First-principles data

Task: estimate the RS-DDH result for WZ InP (+0.75% shear strain between [0001] and [1-100]).
Answer: calculated smallest direct gap 1.212 eV
Measurements on InP (P63mc) find a band gap of 1.42 eV (nanostructure, 300 K, photoluminescence).

Task: estimate the r2SCAN0 result for chalcopyrite MgSiAs2 (-3% biaxial strain in the (100) plane).
Answer: calculated smallest direct gap 2.446 eV and median energy of the optical transitions 5.824 eV
Measurements on unstrained MgSiAs2 (I-42d) find a band gap of 1.83 eV.

Task: estimate the r2SCAN+rVV10 result for PbAl2ZrO6 (space group R32).
Answer: calculated smallest direct gap 3.042 eV

Task: estimate the r²SCAN result for BaPd2S4 (space group P2_1/m) (+1.6% biaxial strain in the (001) plane, other dimensions held).
Answer: calculated smallest direct gap 1.324 eV

Task: estimate the HSE06 result for PbZrSn2O7 (space group P2_1/m).
Answer: calculated smallest direct gap 3.951 eV

Task: estimate the GW (G0W0@r2SCAN) result for Ca2ScBiO6 (space group Fm-3m).
Answer: calculated smallest direct gap 4.565 eV

Q: What does HSE06 give for H2Ca2O3 (space group P-3m1) (+1.6% uniaxial strain along [11-20])?
A: The calculated smallest direct gap is 5.567 eV and the median energy of the optical transitions is 11.66 eV.

Q: What does HSE06 give for Cs2SiH6 (space group Fm-3m) (+2% uniaxial strain along [001], other dimensions held)?
A: The calculated smallest direct gap is 3.696 eV, the energy relative to the unstrained cell is 0.625 meV/atom and the uniaxial stress, positive in tension is 0.538 GPa.

Q: What does HSE06 give for ZnSiO3 (space group Pnma)?
A: The calculated smallest direct gap is 5.827 eV and the median energy of the optical transitions is 14.17 eV.

Q: What does HSE06+D3(BJ) give for S (space group P-1) (at 0.5 GPa)?
A: The calculated smallest direct gap is 3.285 eV.

Task: estimate the r²SCAN result for CaHfN2O8 (space group P-3).
Answer: calculated smallest direct gap 4.317 eV

Q: What does r2SCAN+D3(BJ) give for C6H8O4 (space group P1) (at 4 GPa)?
A: The calculated smallest direct gap is 3.618 eV.